Simulation summary

DFT-PBEsol gives Sc₃TiAu₄ [P4/mmm, no. 123] a magnetic moment of 0.11 μB per atom.
DFT-r2SCAN gives Mn₂FeCoHfZrSi₄ [P2, no. 3] a magnetic moment of 0.83 μB per atom.
optB88-vdW gives stannite Cu2MnSnSe4 [I-42m] (+2% biaxial strain in the (001) plane) a magnetic moment of 0.61 μB per atom.
As measured, unstrained Fe3Al (Fm-3m) has a saturation moment per atom of 1.3 μB. r2SCAN+SOC gives D03-ordered triiron aluminide (+2% biaxial strain parallel to (001), zero out-of-plane strain) a magnetic moment of 1.92 μB per atom.
PBEsol+SOC predicts that Co₂Ni₄In₂BC [I4/mmm, no. 139] has a magnetic moment of 0.13 μB per atom.
AM05 predicts that SrMoF₆ [P312, no. 149] has a magnetic moment of 0.25 μB per atom.
DFT-PBEsol predicts that CoNiTe₂O₂ [P4mm, no. 99] (+2.4% biaxial strain parallel to (001), zero out-of-plane strain) has a magnetic moment of 0.14 μB per atom.
DFT-HSE06 predicts that Ni₂CuZn [C2/m, no. 12] has a magnetic moment of 0.36 μB per atom.
DFT-PBEsol predicts that Co₄Zn [I4/m, no. 87] (pressure: 4 GPa) has a magnetic moment of 1.17 μB per atom.
DFT-r2SCAN gives AgMn₂GaSe₄ [I4̄2m, no. 121] (using the AgCd₂GaSe₄ cell parameters) a magnetic moment of 1.25 μB per atom.
DFT-r2SCAN gives ZrFeCo₄ [F4̄3m, no. 216] a magnetic moment of 1.44 μB per atom.
TASK predicts that Cu₂CoI₄ [I4̄2m, no. 121] has a magnetic moment of 0.00 μB per atom.
In experiments on Lu2V2O7 (Fd-3m), the net moment is 0.176 μB/atom (at 5 K, by magnetisation measurements, on a polycrystal). revTPSS gives pyrochlore Lu₂V₂O₇ (pressure: 9 GPa) a magnetic moment of 0.18 μB per atom.
DFT-HSE06 predicts that CaFe2Al3 [P4/mmm] (+1.12% shear strain between [110] and [001]) has a magnetic moment of 0.85 μB per atom.
vdW-DF2 predicts that Na₂IrNi [R3m, no. 160] has a magnetic moment of 0.26 μB per atom.
HSE12s predicts that Fe7Al2 [P-3m1] (+3.6% biaxial strain in the (0001) plane, other dimensions held) has a magnetic moment of 2.41 μB per atom.
DFT (LDA) gives BaSm₂O₃ [P3̄m1, no. 164] a magnetic moment of 1.90 μB per atom.
DFT-PBEsol gives ErAuCu₄ [F4̄3m, no. 216] (+2.4% (001) biaxial strain) a magnetic moment of 0.42 μB per atom.
PBEsol+SOC predicts that MgFeNi₂C [P4/mmm, no. 123] has a magnetic moment of 0.03 μB per atom.
DFT-HSE06 gives Fe₃CoNi [Cmcm, no. 63] (remark: doubtful: it relaxed to a cell whose proportions differ from the given one's by over 8%) a magnetic moment of 2.37 μB per atom.
DFT (LDA) predicts that manganese disulphide (MnS₂) [R3̄m, no. 166] (+3.6% (0001) biaxial strain) has a magnetic moment of 0.97 μB per atom.
DFT (LDA) gives NbAgCo₄ [F4̄3m, no. 216] (remark: doubtful) a magnetic moment of 0.41 μB per atom.
optB88-vdW gives Au₂NiIn [I4/mmm, no. 139] (using the Au₂AgIn cell parameters) a magnetic moment of 0.00 μB per atom.
DFT (LDA) predicts that 1T-vanadium(IV) selenide (shear strain of +1.5% between the [11̄00] and [112̄0] directions) has a magnetic moment of 0.05 μB per atom.